When ZrPd2Ag in I4/mmm is calculated with HSE (remark: without LO-TO splitting), the ω_max(Γ) is 187 cm⁻¹.
When SrCu2GeS2Se2 in C2 is calculated with GGA-PBEsol (remark: without LO-TO splitting), the ω_max(Γ) is 385 cm⁻¹.
When InGa2AlSb4 in Amm2 is calculated with GGA-PBEsol (remark: without LO-TO splitting), the ω_max(Γ) is 309 cm⁻¹.
We ran HSE on ScGaN2 in P2/m (remark: without LO-TO splitting) and found that its ω_max(Γ) is 729 cm⁻¹.
We ran GGA-PBEsol on Mg2CdZnTe4 in P3m1 (remark: without LO-TO splitting) and found that its ω_max(Γ) is 277 cm⁻¹.
We ran r²SCAN on Ag2AuGaF6 in C2/m (remark: without LO-TO splitting) and found that its ω_max(Γ) is 557 cm⁻¹.
We ran DFT-LDA on half-Heusler TaCoSn (remark: without LO-TO splitting) and found that its ω_max(Γ) is 270 cm⁻¹.
We ran GGA-PBEsol on NbPt in Pmma (-1.6% uniaxial strain along [001]) (remark: without LO-TO splitting) and found that its ω_max(Γ) is 224 cm⁻¹.
When zinc-blende CdS in F-43m (+3% shear strain between [110] and [001]) is calculated with GGA-PBEsol (remark: without LO-TO splitting), the ω_max(Γ) is 233 cm⁻¹. Measurements on CdS (F-43m) find a highest zone-centre phonon of 246 cm⁻¹ (film, 4.1 nm, 100 K, in situ resonant Raman).
When YNiB2 in Amm2 (under uniaxial strain of +2.25% in the [100] direction) is calculated with r²SCAN (remark: without LO-TO splitting), the ω_max(Γ) is 1020 cm⁻¹.
We ran r²SCAN on NbNiPt in C2/c (remark: without LO-TO splitting) and found that its ω_max(Γ) is 275 cm⁻¹.
When Na4GaBr5 in I4/m is calculated with HSE (remark: without LO-TO splitting), the ω_max(Γ) is 156 cm⁻¹.
We ran GGA-PBEsol on ZrAgGa2 in P4/mmm (+3% biaxial strain in the (001) plane) (remark: without LO-TO splitting) and found that its ω_max(Γ) is 213 cm⁻¹.
We ran GFN1-xTB (tight binding) on Si2Ge3C in Imm2 (shear strain of +2.25% between the [010] and [100] directions) (remark: without LO-TO splitting) and found that its ω_max(Γ) is 498 cm⁻¹.
When Li2MgGeTe4 in I-4 is calculated with GGA-PBEsol (remark: without LO-TO splitting), the ω_max(Γ) is 341 cm⁻¹.
When NbVAu2 in P4/mmm ((110)-plane biaxial strain: -0.75%) is calculated with HSE03 (remark: without LO-TO splitting), the ω_max(Γ) is 199 cm⁻¹.
We ran GGA-PBEsol on Ba2CuNiO4 in C2/m (remark: without LO-TO splitting) and found that its ω_max(Γ) is 565 cm⁻¹.
We ran r²SCAN on Mg4Mn4Si3Ge in I4mm (under uniaxial strain of +1.5% in the [110] direction, other dimensions fixed) (remark: not the ground state; doubtful: the cells may be in different spin or electronic states, so their differences needn't come from the stated change; without LO-TO splitting) and found that its ω_max(Γ) is 349 cm⁻¹.
When NbRh2Al3 in P4/mmm is calculated with r²SCAN (remark: without LO-TO splitting), the ω_max(Γ) is 400 cm⁻¹.
When MgSnN2 in I4_1/amd is calculated with HSE (remark: without LO-TO splitting), the ω_max(Γ) is 616 cm⁻¹.
When Cd4SiGeO8 in F-43m (on the lattice of Zn4SiGeO8) is calculated with r²SCAN (remark: without LO-TO splitting), the ω_max(Γ) is 1029 cm⁻¹.
We ran GGA-PBEsol on La2AgAuIn2Ga4 in C2 (remark: without LO-TO splitting) and found that its ω_max(Γ) is 233 cm⁻¹.
We ran PET-OMat-S (machine-learned potential) on GeS2 in I-42d ((001)-plane biaxial strain: -1.5%) (remark: without LO-TO splitting) and found that its ω_max(Γ) is 383 cm⁻¹.
When B20 PtAl ((111)-plane biaxial strain: +0.8%) is calculated with EAM (force field) (remark: without LO-TO splitting), the ω_max(Γ) is 309 cm⁻¹.
When Mn3FeNi2 in P4/mmm ((110)-plane biaxial strain: -3%) is calculated with GGA-PBEsol (remark: without LO-TO splitting), the ω_max(Γ) is 310 cm⁻¹.
We ran HSE on HfTaIn4 in P4/mmm (-1% biaxial strain in the (001) plane) (remark: without LO-TO splitting) and found that its ω_max(Γ) is 168 cm⁻¹.
When V5Cu in Cmmm is calculated with HISS (remark: without LO-TO splitting), the ω_max(Γ) is 332 cm⁻¹.
When AgCu2Br4 in I-4 is calculated with HSE (remark: without LO-TO splitting), the ω_max(Γ) is 177 cm⁻¹.
When GeS in Cmcm is calculated with r2SCAN+rVV10 (remark: without LO-TO splitting), the ω_max(Γ) is 426 cm⁻¹.
We ran GGA-PBEsol on Ba2AgAuO4 in C2/m (remark: without LO-TO splitting) and found that its ω_max(Γ) is 578 cm⁻¹.
When RuSn in P63/mmc is calculated with PET-OMat-S (machine-learned potential) (remark: without LO-TO splitting), the ω_max(Γ) is 204 cm⁻¹.
We ran GGA-PBEsol on HfTi2Mo in Immm (remark: without LO-TO splitting) and found that its ω_max(Γ) is 243 cm⁻¹.